## Sr$_5$NaGeSe$_5$ (space group Cm, No. 8)
r2SCAN meta-GGA results
computed band gap: 1.7 eV

## TiGe$_2$O$_6$ (space group P-31m, No. 162)
HSE06 hybrid DFT results
computed band gap: 3.8 eV

## Sr$_3$Ir$_2$O$_7$ (strontium iridium oxide) (space group P2/c, No. 13)
HSE06 hybrid DFT results
computed minimum direct band gap: 1.34 eV
lab value: Sr3Ir2O7 (I4/mmm): smallest direct gap = 0.3 eV (single crystal, 10 K, optical conductivity from ab-plane reflectivity)

## Cr2ZrTe4 (space group P21/m)
r2SCAN+rVV10 results
ρ$_{calc}$: 6.54 g/cm³
decomposition energy (negative if stable): 11 meV per atom
cohesive energy: 4.03 eV per atom
DOS at the Fermi level: 0.42 per eV per atom

## Al$_2$Tl$_2$Cd$_2$Ti$_9$C$_5$ (space group R3m, No. 160)
r2SCAN+rVV10 results
heat of formation: -0.7 eV per atom

## Rb4Ba4TiNb2WO15(O2) (space group P1)
r2SCAN meta-GGA results
cell volume per atom: 19 Å³/atom

## Li$_{12}$Na$_3$CsGe$_4$O$_{16}$ (space group I4/m, No. 87)
r2SCAN meta-GGA results
heat of formation: -2.1 eV per atom

## H$_2$SiCO (space group P-62m, No. 189)
r2SCAN+rVV10 results
cell volume per atom: 10 Å³/atom

## CsNb3SnSb2 (space group C2/m)
r2SCAN+rVV10 results
cell volume per atom: 27 Å³/atom

## Ir2Ga2Ge (space group Pbcn), interstitial H
r2SCAN meta-GGA results
E$_b$ of one added H atom: -0.52 eV
relaxation volume Ω$_{rel}$ of an interstitial hydrogen atom: 3.1 Å3
Δμ$_{tot}$ of the cell upon incorporation of a single H atom: 0.00 μB

## Pb3Hf5Si8O32 (space group P-4m2), (100) surface
r2SCAN+rVV10 results
VBM depth below vacuum (semi-local functional): 8.20 eV
semilocal EA: 6.13 eV

## Gd$_5$Bi$_3$O$_{12}$ (gadolinium bismuth oxide) (space group Im-3m, No. 229)
r2SCAN meta-GGA results
remark: the magnetic order is undecided
max. atomic moment: 6.90 μB
saturation magnetisation μ_0M_s: 0.25 T
E(lowest non-FM order) − E(FM): -1.6 meV per magnetic atom

## ZnCd$_{15}$Se$_{16}$S$_{16}$ (space group P1, No. 1)
r2SCAN meta-GGA results
magnetic moment: 0.0 μB/atom

## Mo4O11 (space group R-3m)
r2SCAN+rVV10 results
computed band gap: 0.0 eV

## intermetallic Nb$_2$RuIrAu$_2$ (space group P2/m, No. 10)
DFT (PBEsol) results
ρ$_{calc}$: 15.09 g/cm³
decomposition energy (negative if stable): 127 meV per atom
DOS at the Fermi level: 0.74 per eV per atom

## Sc4TiN4 (space group I4/m)
r2SCAN meta-GGA results
surface energy for the energetically favored orientation and termination: 1.37 J/m2
work function Φ for the most stable facet and termination: 2.76 eV